When copper bismuth oxide (space group No. 2) is calculated with r²SCAN+U+rVV10, the largest atomic moment is 0.67 μB, the magnetisation is 0.00 T and the lead of parallel spins over the best other order is -14 meV per magnetic atom. As measured, Bi2CuO4 (P4/ncc) has an ordered moment of 0.85 μB (for Cu, by neutron diffraction).

When Y12Co5Al (space group No. 71) is calculated with DFT-r2SCAN, the largest atomic moment is 1.52 μB, the magnetisation is 0.00 T, the size of the spin polarisation at Fermi level is 0.00 % and the lead of parallel spins over the best other order is -16 meV per magnetic atom.

We ran r²SCAN+rVV10 on GdAg12Cd5GaSn5Te12Se12 (space group P1) (remark: the magnetic order is undecided) and found that its largest atomic moment is 6.97 μB, its magnetisation is 0.06 T and its lead of parallel spins over the best other order is 0.0 meV per magnetic atom.

We ran DFT-r2SCAN on Co3NiCu8 (space group No. 156) (remark: the magnetic order is undecided) and found that its largest atomic moment is 2.00 μB and its magnetisation is 0.54 T.

We ran r²SCAN+rVV10 on GdBi8Ge7SbTe19 (space group No. 8) (remark: the magnetic order is undecided) and found that its largest atomic moment is 7.05 μB, its magnetisation is 0.07 T and its lead of parallel spins over the best other order is 0.0 meV per magnetic atom.

When Sr7LaMn8Se8O48 (space group No. 1) is calculated with r²SCAN+U (remark: the magnetic order is undecided), the largest atomic moment is 3.31 μB.

We ran DFT-r2SCAN on Na8GdGa6Ge5O24(CH4)(BH4) (space group No. 3) (remark: the magnetic order is undecided) and found that its largest atomic moment is 6.80 μB, its magnetisation is 0.10 T and its lead of parallel spins over the best other order is 0.0 meV per magnetic atom.

When FePt8 (space group No. 139) is calculated with DFT-r2SCAN, the largest atomic moment is 3.58 μB, the magnetisation is 0.51 T, the size of the spin polarisation at Fermi level is 4 % and the lead of parallel spins over the best other order is 44 meV per magnetic atom.

We ran DFT-r2SCAN on CmAs (space group No. 225) and found that its largest atomic moment is 6.81 μB, its magnetisation is 1.56 T, its size of the spin polarisation at Fermi level is 86 % and its lead of parallel spins over the best other order is 14.4 meV per magnetic atom.

We ran DFT-r2SCAN on TiMn2Co4Sb3 (space group No. 119) (remark: the magnetic order is undecided) and found that its largest atomic moment is 3.60 μB, its magnetisation is 0.69 T, its size of the spin polarisation at Fermi level is 63 % and its lead of parallel spins over the best other order is 0.0 meV per magnetic atom.

When Ni8O7 (space group No. 225) is calculated with DFT-r2SCAN, the largest atomic moment is 1.57 μB, the magnetisation is 0.00 T and the lead of parallel spins over the best other order is -161 meV per magnetic atom.

We ran DFT-r2SCAN on Mn2GaB2 (space group No. 65) and found that its largest atomic moment is 2.81 μB, its magnetisation is 0.00 T, its size of the spin polarisation at Fermi level is 0.00 % and its lead of parallel spins over the best other order is -123 meV per magnetic atom.

We ran DFT-r2SCAN on Mg11Zn4TiS16 (space group No. 139) (remark: the magnetic order is undecided) and found that its largest atomic moment is 1.17 μB, its magnetisation is 0.03 T, its size of the spin polarisation at Fermi level is 83 % and its lead of parallel spins over the best other order is 2 meV per magnetic atom.

We ran DFT-r2SCAN on Cu3WO6 (space group No. 205) and found that its largest atomic moment is 0.62 μB, its magnetisation is 0.00 T and its lead of parallel spins over the best other order is -19 meV per magnetic atom.

We ran DFT-r2SCAN on LuNi4Ag (space group No. 216) and found that its largest atomic moment is 0.40 μB, its magnetisation is 0.20 T, its size of the spin polarisation at Fermi level is 66 % and its lead of parallel spins over the best other order is 11 meV per magnetic atom.

When Ni7Pd (space group No. 225) is calculated with DFT-r2SCAN, the largest atomic moment is 0.88 μB, the magnetisation is 0.73 T, the size of the spin polarisation at Fermi level is 77 % and the lead of parallel spins over the best other order is 66 meV per magnetic atom.

We ran DFT-r2SCAN on Ba2Ag(PO4)2 (space group No. 12) and found that its largest atomic moment is 0.44 μB, its magnetisation is 0.00 T and its lead of parallel spins over the best other order is -41 meV per magnetic atom.

When Mg8MoCd7AlSn15As32 (space group P-4) is calculated with r²SCAN+rVV10 (remark: the magnetic order is undecided), the largest atomic moment is 0.63 μB, the magnetisation is 0.01 T and the lead of parallel spins over the best other order is 1 meV per magnetic atom.

We ran DFT-r2SCAN on barium ruthenate (space group No. 63) and found that its largest atomic moment is 0.85 μB, its magnetisation is 0.00 T and its lead of parallel spins over the best other order is -134 meV per magnetic atom. As measured, BaRuO3 (3C cubic perovskite, Pm-3m) has a saturation moment per atom of 0.16 μB.

When MnSiTe3 (space group P-31m) is calculated with DFT-r2SCAN, the largest atomic moment is 4.19 μB, the magnetisation is 0.31 T, the size of the spin polarisation at Fermi level is 100 % and the lead of parallel spins over the best other order is 25.6 meV per magnetic atom.

We ran DFT (LDA) on Ce4NiSb4 (space group No. 121) and found that its largest atomic moment is 0.59 μB, its magnetisation is 0.13 T, its size of the spin polarisation at Fermi level is 78 % and its lead of parallel spins over the best other order is 12 meV per magnetic atom.

When monoclinic wolframite-type CuWO4 (space group P2/c) is calculated with r²SCAN+U, the largest atomic moment is 0.74 μB, the magnetisation is 0.00 T and the lead of parallel spins over the best other order is -9 meV per magnetic atom. When CuWO4 (triclinic cuproscheelite, P-1) is measured, the ordered moment is 0.67 μB (for Cu).

When LuNi2O5 (space group Pbam) is calculated with r²SCAN+U, the largest atomic moment is 0.93 μB, the magnetisation is 0.00 T and the lead of parallel spins over the best other order is -6 meV per magnetic atom.

When Mg3Mn(BF4)8 (space group C2/m) is calculated with r²SCAN+rVV10 (remark: the magnetic order is undecided), the largest atomic moment is 4.25 μB, the magnetisation is 0.12 T and the lead of parallel spins over the best other order is 0.0 meV per magnetic atom.

We ran DFT-r2SCAN on Mn3Al2Si4 (space group No. 5) and found that its largest atomic moment is 1.07 μB and its magnetisation is 0.00 T.

When PdRhO4 (space group No. 10) is calculated with DFT-r2SCAN (remark: the magnetic order is undecided), the largest atomic moment is 0.42 μB, the magnetisation is 0.18 T, the size of the spin polarisation at Fermi level is 66 % and the lead of parallel spins over the best other order is 1 meV per magnetic atom.

We ran r²SCAN+U on CaFeTiSb2(PO4)6 (space group No. 146) (remark: the magnetic order is undecided) and found that its largest atomic moment is 3.45 μB, its magnetisation is 0.10 T and its lead of parallel spins over the best other order is 0.0 meV per magnetic atom.

We ran DFT-r2SCAN on Mn2Ga9 (space group No. 14) and found that its largest atomic moment is 3.04 μB, its magnetisation is 0.00 T, its size of the spin polarisation at Fermi level is 0.00 % and its lead of parallel spins over the best other order is -56 meV per magnetic atom.

When GdAcUO6 (space group No. 11) is calculated with DFT-r2SCAN, the largest atomic moment is 6.84 μB, the magnetisation is 0.00 T and the lead of parallel spins over the best other order is -1 meV per magnetic atom.

When Pd22Se3 (space group No. 21) is calculated with DFT-r2SCAN (remark: the magnetic order is undecided), the largest atomic moment is 0.45 μB, the magnetisation is 0.15 T, the size of the spin polarisation at Fermi level is 46 % and the lead of parallel spins over the best other order is 0.0 meV per magnetic atom.

We ran DFT-r2SCAN on NaY7C4 (space group No. 187) (remark: the magnetic order is undecided) and found that its largest atomic moment is 0.12 μB, its magnetisation is 0.01 T, its size of the spin polarisation at Fermi level is 53 % and its lead of parallel spins over the best other order is 0.0 meV per magnetic atom.

We ran r²SCAN+U on Ca11CuCo8Ge12O48 (space group C2) and found that its largest atomic moment is 0.68 μB, its magnetisation is 0.00 T and its lead of parallel spins over the best other order is -7 meV per magnetic atom.